Computed values

HSE06 hybrid DFT gives Ti4NiCu (P4/mmm) a V/N of 14.9 Å³ per atom.

r²SCANh predicts that cubic Na3AsS4 (I-43m) has a V/N of 21.7 Å³ per atom.

GGA-PBEsol gives Ta3Mn3Ir3Al2Tl (Imm2) (-2.25% biaxial strain in the (001) plane) a V/N of 14.1 Å³ per atom.

r²SCAN+rVV10 gives hexagonal InGaScP3 (P6_3mc) a V/N of 23.9 Å³ per atom.

As measured, FeP4 (C2221) has a volume of 14.13 Å³/atom (diffraction). LAK predicts that orthorhombic FeP4 (C222_1) has a V/N of 14.6 Å³ per atom.

HSE06 hybrid DFT gives BaSrMg4Ag6 (P6/mmm) a V/N of 24.0 Å³ per atom.

When GaN (P63mc) is measured, the volume is 11.52 Å³/atom (diffraction). GGA-PBEsol predicts that zinc-blende GaN (F-43m) has a V/N of 11.4 Å³ per atom.

PET-MAD-S 1.6 (machine-learned potential) gives SrCaY2Au4Zn4 (C2/m) a V/N of 22.0 Å³ per atom.